| formula | symmetry | system | measured | method | remark | result |
|---|---|---|---|---|---|---|
| SrBi2O6 | P63/mcm | neutral O vacancy, 36-atom cell, from the pure elements | - | r²SCAN+D3(BJ)-ATM | - | E_form 1.80 eV |
| sillimanite (Al2SiO5) | Pnma | Ag substituting for Al (4-fold site), 1 in 16 | undoped Al2SiO5 (Pnma): band gap 9.1 eV (single crystal, XPS valence edge plus core-level electron energy loss onset) | DFT (PBEsol) | doubtful: the cell isn't fully relaxed | calculated widest band gap in the vicinity of the Fermi level 4.111 eV; calculated E_LUMO − E_HOMO 0.604 eV |
| SrPtAl2 | No. 166 | - | - | DFT (PBEsol) | - | average volume per atom 22.5 Å³ per atom |
| GaAlSb2 | Pmm2 | neutral Al-on-Sb antisite (site 1 of 6), 24-atom cell | - | hybrid DFT (HSE06) | - | calculated widest band gap in the vicinity of the Fermi level 0.771 eV; calculated E_LUMO − E_HOMO 0.000 eV |
| CrB-type niobium monoboride | - | - | - | DFT (LDA) | - | electronic density of states near the Fermi level (within about 0.4 eV) 0.246 states/eV per atom |
| Co6Ni5 | No. 2 | - | - | MACE-MPA-0 (machine-learned potential) | - | G_H 114.3 GPa; E_VRH 291.9 GPa; largest normal-mode wavenumber at the simulation cell's Brillouin-zone center 250.7 cm-1; ν (Hill average) 0.277; longitudinal acoustic velocity (polycrystalline average) 6.449 km/s; transverse wave speed c_T in a polycrystalline solid 3.580 km/s |
| L12 TiIr3 | Pm-3m | (311) surface, 4.6 Å film | - | r²SCAN+SOC | doubtful: it includes the strain energy of another functional's geometry | surface energy per unit area 3.23 J/m2 |
| SrPtZn | No. 189 | (10-10) facet, film 12.5 angstroms in thickness | - | r²SCAN+SOC | - | electronic density of states near the Fermi level (within about 0.2 eV) 0.308 states/eV per atom |
| Ag2CuAsS4 | No. 82 | substitutional mercury on the silver site (site 1 of 2), 1 out of 8 | - | PET-OMAD-S (machine-learned potential) | - | ΔE_sub 0.17 eV |
| Au3AgSn2 | No. 63 | - | - | PET-MAD-S 1.6 (machine-learned potential) | - | average volume per atom 22.0 Å³ per atom |
| MgY3Pd4 | P4/mmm | neutral Pd-on-Mg antisite, 32-atom cell, from the pure elements | - | PET-MAD-S 1.6 (machine-learned potential) | - | E_form 0.19 eV |
| cadmium telluride | No. 62 | - | CdTe (zincblende, F-43m): formation enthalpy -22.1 kcal/mol | hybrid DFT (HSE06) | - | E_f -0.50 eV/atom |
| CaMg2S3 | No. 164 | (10-10) facet, film 9.8 angstroms in thickness | - | PBEsol+D3 | doubtful: it includes the strain energy of another functional's geometry | surface energy per unit area 1.67 J/m2 |
| BaSiP2O8 | C2/m | Mo substituting for Si, 1 in 4 | - | PBEsol+SOC | - | net spin magnetisation per cell 1.99 μ_B; largest local magnetic moment (spin contribution) 1.618 μ_B; maximum on-site orbital magnetic moment (absolute value) 0.046 μ_B |
| TaMo3Ge4Si4 | Pm | neutral Si vacancy (next to 2 Ge, 2 Mo, 2 Si and 2 Ta), 24-atom cell, from the pure elements | - | PET-OMat-S (machine-learned potential) | - | E_form 2.29 eV |
| Ti3Ir2Ge3 | No. 189 | (10-10) facet, film 12.2 angstroms in thickness | - | MACE-MPA-0 (machine-learned potential) | - | surface energy per unit area 1.96 J/m2 |